First-principles data

According to HSE06, monoclinic Hf2 Mg3 Nb2 S8 in Cm has a calculated least direct gap of 1.01 eV.
According to r²SCAN, InTaO3 in Pm-3m has a net moment of 0.0 μB per atom.
According to r2SCAN+rVV10, monoclinic Cl6 Li2 Tc1 in C2/m has an energy of formation of -1.4 eV per atom.
When As1 Rh1 Ti1 (Pnma) is measured, the volume is 14.88 Å³/atom (diffraction). At the r²SCAN level, orthorhombic As1 Rh1 Ti1 in Pnma shows a volume of 15 Å³ per atom.
At the r²SCAN level, tetragonal sodium tetraselenophosphate in P-421c shows a density of 3.52 g/cm³, an energy above competing phases of -23 meV/atom and a cohesive energy of 3.00 eV/atom.
According to PBE, hexagonal Pt2 Sn1 U1 in P63/mmc has an energy of formation of -0.6 eV per atom.
When BaNiS2 (P4/nmm) is measured, the density is 4.94 g/cm³ (tetragonal, single crystal, directly measured density). According to PBE, BaNiS2 in P4/nmm has a density of 4.95 g/cm³, an energy above competing phases of 29 meV/atom, a cohesive energy of 4.42 eV/atom and a states at Fermi level of 0.35 per eV per atom.
At the r²SCAN level, hexagonal Al1 Au2 Na1 in P63/mmc shows a volume of 19 Å³ per atom.
At the r2SCANh level, tetragonal Li5 Nb1 O5 in I-4 shows a calculated least direct gap of 4.89 eV, a density of 3.54 g/cm³ and an energy above competing phases of 57 meV/atom.
At the r²SCAN level, monoclinic copper magnesium tin sulfide in Pm (no spin) shows a shear modulus of 28 GPa and a Young's modulus of 75 GPa.
At the HSE06 level, monoclinic ScCm3O6 in P21/c shows a calculated least direct gap of 4.64 eV.
Experiment gives HBO2 (P21/c) a volume of 8.88 Å³/atom (diffraction). At the r2SCAN+rVV10 level, orthorhombic metaboric acid in Pna21 shows a volume of 7 Å³ per atom.
According to HSE06, tetragonal B2 O7 Si1 Sr2 in P-421m has a volume of 11 Å³ per atom.
According to r²SCAN, tetragonal Ge1 Lu1 V1 in I4/mmm has an energy above competing phases of -13 meV/atom and a states at Fermi level of 0.32 per eV per atom.
According to HSE06, monoclinic Ba1 N4 Sb2 in P21 has a calculated band gap of 2.7 eV.
At the r2SCAN+rVV10 level, rhombohedral Cl1 Sb2 Se1 in R-3m shows a volume of 30 Å³ per atom.
At the r2SCAN+rVV10 level, orthorhombic zinc cyanamide in Fdd2 shows a bulk modulus of 73 GPa.
Measurements on RbOH(H2O)2 (phase not stated) find a formation enthalpy of -251.73 kcal/mol, or -1.2129 eV/atom (single crystal, 298 K). At the r2SCAN+rVV10 level, RbOH·2H2O in P4mm shows an energy of formation of -1.3 eV per atom.
Experimentally, Li2 Se3 Sn1 (monoclinic) has a density of 4.078 g/cm³ (single crystal, calculated from X-ray cell). According to r2SCAN+rVV10, hexagonal Li2 Se3 Sn1 in P6322 has a density of 5.08 g/cm³, an energy above competing phases of 88 meV/atom, a cohesive energy of 3.33 eV/atom and a states at Fermi level of 0.11 per eV per atom.
At the PBE level, orthorhombic Bi3 Cl1 F2 O3 in Pmn21 shows an energy of formation of -1.6 eV per atom.
At the r²SCAN level, rock-salt neptunium monoxide shows an energy of formation of -2.7 eV per atom.
According to a Pourbaix diagram (r2SCAN, with tabulated energies of ions and oxides), tetragonal Bi1 La1 O1 Se2 in P4/nmm has a largest share of its atoms other than O and H that dissolve or leave as gas at pH 7 from −0.7 to 0.7 V of 75 %, a volume of the solids with oxygen that it turns into where it is least stable at pH 7 from −0.7 to 0.7 V, over its own of 0.0 and a largest driving force to decompose in water at pH 7 from −0.7 to 0.7 V of 0.53 eV per atom.
According to r2SCAN+U, rhombohedral Mg3 Mn4 O8 in R-3m has a net moment of 0.0 μB per atom.
In experiments on LaCl3 (hexagonal, P63/m), the formation enthalpy is -1071 kJ/mol, or -2.775 eV/atom. According to PBE, cubic lanthanum(III) chloride in Pm-3m has an energy of formation of -2.0 eV per atom.